When MnOsSn in No. 194 is calculated with DFT (PBEsol), the density is 12.77 g/cm³, the mean distance to the nearest neighbour is 2.631 Å, the lattice constant a is 4.498 Å and the mean distance from the Os site to its 11 nearest neighbours is 2.796 Å. When Ga3Al3AsP5 in P1 (at 1.5 GPa) is calculated with DFT (PBE), the volume is 20.9 Å³ per atom. We ran PET-OMat-S (machine-learned potential) on Mg₄STe₃ in No. 115 (+1.5% biaxial strain in the (001) plane) (remark: without LO-TO splitting) and found that its highest zone-center phonon frequency is 295 cm⁻¹. We ran DFT (r2SCAN) on Mg₂Sb₃AsO₁₂ in No. 35 and found that its hole mass (harmonic mean over directions) is 1.763 m_e, its shear modulus (Hill average) is 113.0 GPa, its Young's modulus (Hill average) is 283.4 GPa, its Poisson's ratio (Hill average) is 0.254 and its longitudinal speed of sound in a polycrystal is 7.656 km/s. We ran PET-OMat-S (machine-learned potential) on Zr₃TiZnAl₃ in No. 6 and found that its volume is 18.4 Å³ per atom. We ran DFT (PBE) on Mn₃CoNi₄ in No. 65 and found that its largest spin moment on one atom is 3.414 μB. When Sc₂InGaO₆ in No. 146 (+3% uniaxial strain along [1-100]) is calculated with DFT (PBEsol), the static dielectric constant is 18.4. We ran DFT (PBE) on Li4Br3Cl in Pm-3m (+1.12% shear strain between [001] and [110]) and found that its mean distance to the nearest neighbour is 2.715 Å, its shortest distance from Li to its first shell of neighbours is 2.715 Å and its longest distance from Li to its first shell of neighbours is 2.716 Å. When CsReS₄ in No. 141 is calculated with DFT (PBEsol), the mean electron effective mass is 0.77 electron masses. When ZrCo2 in Fd-3m is calculated with DFT (PBEsol), the volume is 13.1 Å³ per atom. Experimentally, ZrCo2 (Fd-3m) has a volume of 13.89 Å³/atom (diffraction). When NbMoSe₂Te₂ in No. 187 is calculated with DFT-LDA, the volume is 22.0 Å³ per atom. When ScGa₂AlO₆ in No. 146 (+3.6% shear strain between [11-20] and [1-100]) is calculated with MACE-MPA-0 (machine-learned potential), the energy relative to the unstrained cell is 3.847 meV/atom and the shear stress is 3.388 GPa. We ran PBE+D3(BJ) on Zn₂SnGeN₄ in No. 7 (at 5 GPa) and found that its computed band gap is 1.10 eV. We ran PBE0 on CaLa₂TiO₆ in No. 14 (+1.5% uniaxial strain along [010]) and found that its computed smallest direct gap is 5.758 eV. We ran DFT (PBEsol) on Lu2CdSe4 in Fd-3m (+0.5% biaxial strain in the (110) plane) and found that its mean electron effective mass is 0.13 electron masses. We ran DFT-LDA on In₄Bi₃Sb in No. 215 and found that its longitudinal speed of sound in a polycrystal is 2.970 km/s, its transverse speed of sound in a polycrystal is 1.493 km/s and its elastic Debye temperature is 151.2 K.